First-principles data

compound  space group  case  functional  remark  highest Γ-point phonon frequency [cm⁻¹]  lab value
SnPbGe2  P3m1  -  rev-vdW-DF2  without LO-TO splitting  202  -
rhombohedral YSnN2  R-3m  -  DFT-PBEsol  without LO-TO splitting  447  -
tetragonal Zr2Al  I4/mcm  -  MACE-MPA-0 (machine-learned potential)  without LO-TO splitting  238  -
tetragonal KN3  P4/mmm  -  PET-MAD-S 1.6 (machine-learned potential)  without LO-TO splitting  2173  KN3 (I4/mcm): highest zone-centre phonon = 2002 cm⁻¹ (infrared)
NaC2O2  C2/m  -  DFT-PBEsol  without LO-TO splitting  1825  -
trigonal Pb7Ge9  P3m1  -  DFT-r2SCAN  without LO-TO splitting  242  -
monoclinic Ag4HfTe3S  Cm  -  DFT-HSE06  without LO-TO splitting  352  -
tetragonal TiNbCoSi2  I-4m2  -  DFT-PBEsol  without LO-TO splitting  552  -
orthorhombic SrMgS4  I222  -  DFT-r2SCAN  without LO-TO splitting  462  -
rhombohedral Rb2K2BeAsP  R3m  -  r2SCAN+D4  without LO-TO splitting  841  -
C49 ZrSi2  -  pressurized to 9 GPa  DFT-PBEsol  without LO-TO splitting  477  -
stannite Cu2MnSnS4  I-42m  +0.5% biaxial strain in the (110) plane  DFT-PBEsol  without LO-TO splitting  327  -
tetragonal Mg2ScPb  P4/mmm  -  DFT-PBEsol  without LO-TO splitting  254  -
L10 VRh  -  -  DFT-r2SCAN  without LO-TO splitting  256  -
rhombohedral V4Mo  R-3m  -  DFT-r2SCAN  without LO-TO splitting  265  -
monoclinic Rh3PtGa2  P2/m  -  DFT-PBEsol  without LO-TO splitting  254  -
tetragonal ZrCoNiSi2  I-4m2  -1% uniaxial strain parallel to [001]  DFT-HSE06  without LO-TO splitting  499  -
trigonal GeBi4Te7  P-3m1  -  GFN1-xTB (tight binding)  without LO-TO splitting  193  -
tetragonal Sr2CaCu  P4mm  -  DFT-PBEsol  without LO-TO splitting  163  -
Nb7Ge  Pm-3  -  DFT-HSE06  without LO-TO splitting  272  -
InGaSSe2  Cc  -1.5% biaxial strain in the (010) plane  DFT-PBEsol  without LO-TO splitting  371  -
trigonal Hg2B  P-3m1  -  DFT (LDA)  without LO-TO splitting  520  -
trigonal Hg3Be3Se4Te2  P3m1  -  DFT-r2SCAN  doubtful: differences from other cells or methods may come from unequal k-meshes, smearings or other settings; without LO-TO splitting  543  -
hafnon (HfSiO4)  -  +1% equibiaxial strain in (110)  DFT-PBEsol  without LO-TO splitting  992  unstrained HfSiO4 (I41/amd): highest zone-centre phonon = 1022 cm⁻¹ (powder, Raman spectroscopy)
trigonal In5AlAs3Bi3  P3m1  -2% uniaxial strain parallel to [11-20]  DFT-PBEsol  without LO-TO splitting  335  -
tetragonal Mo2Al3  P4/m  -  DFT-HSE06  without LO-TO splitting  445  -
trigonal Sn2TiS3Se3  P3m1  pressurized to 0.5 GPa  r2SCAN+rVV10  without LO-TO splitting  348  -
tetragonal CuO  P4_2/mmc  -  BEEF-vdW  without LO-TO splitting  512  CuO (monoclinic (tenorite), C2/c): highest zone-centre phonon = 625 cm⁻¹ (powder, 300 K, Raman spectroscopy)
trigonal HfZr2SiC4  P3m1  -  DFT-PBEsol  without LO-TO splitting  750  -
orthorhombic Ca2ZnNi2  Immm  same cell size and shape as Ca2MgNi2  DFT-PBEsol  without LO-TO splitting  219  -
tetragonal Ga2SSe2  I4_1md  -  DFT-r2SCAN  without LO-TO splitting  379  -
tetragonal Na3ReO4  I-42m  -  r2SCAN+D3(BJ)  without LO-TO splitting  877  -